LuH2O2Cl [P21/m] was studied in DFT-HSE06, where its theoretical min. direct gap equals 6.405 eV. Ni2AuGa [P4/mmm] (+2.4% biaxial strain in the (001) plane) was studied in r2SCAN+rVV10, where its electronic density of states near the Fermi level (within about 0.2 eV) equals 0.360 states/eV per atom, its mean Fermi velocity ⟨v_F⟩ equals 2.852 10⁵ m/s, its E_strain equals 7.518 meV per atom and its half-trace of the in-plane stress tensor (compression negative) equals 3.678 GPa. Within PET-MAD-S 1.6 (machine-learned potential), In3BSbPAs2 [Cm] is found to have a volume of 25 Å³ per atom. SnSr2O4 [Cmce] ((100) in-plane biaxial strain of -1%) was studied in DFT-HSE06 (remark: without LO-TO splitting), where its maximum zone-center phonon frequency (no LO-TO splitting) equals 777 cm⁻¹. Within r2SCAN+D3(BJ), Ti2MgSrO6 [Fm-3m] is found to have a formation energy from the elements of -3.1 eV atom⁻¹. CuMoVTa [F-43m] was studied in PET-OMat-S (machine-learned potential), where its longitudinal wave speed c_L in a polycrystal equals 4.498 km/s, its polycrystalline transverse sound velocity equals 1.757 km/s and its Debye temperature from elastic wave velocities equals 240.3 K. TiS3 [Cmcm] (+1.5% biaxial strain in the (010) plane) was studied in GFN1-xTB (tight binding) (remark: doubtful: it relaxed to a cell whose proportions differ from the given one's by over 8%), where its volume equals 17 Å³ per atom. Measurements on unstrained TiS3 (P21/m) find a volume of 18.12 Å³/atom (293 K, diffraction). Within DFT (LDA), ZnAt2 [P42/nmc] (remark: without LO-TO splitting) is found to have a maximum zone-center phonon frequency (no LO-TO splitting) of 203 cm⁻¹. SnCdAu2SeTe3 [Cm] was studied in DFT-PBEsol, where its volume equals 31 Å³ per atom. Within r2SCAN-L, CoSr2O2Cl2 [I4/mmm] is found to have a net magnetization of 0.4 μ_B/atom. Within BEEF-vdW, NaRbZnS2 [P3m1] is found to have an electron band mass of 0.21 m_e. Within DFT-PBEsol, In3CuSr2 [Cm] (keeping the Sr2AuIn3 lattice) is found to have an electronic density of states near the Fermi level (within about 0.2 eV) of 0.544 states/eV per atom, a free-carrier plasma energy averaged over all directions of 3.328 eV and an orientation-averaged ρλ product of 22.07 10⁻¹⁶ Ω m².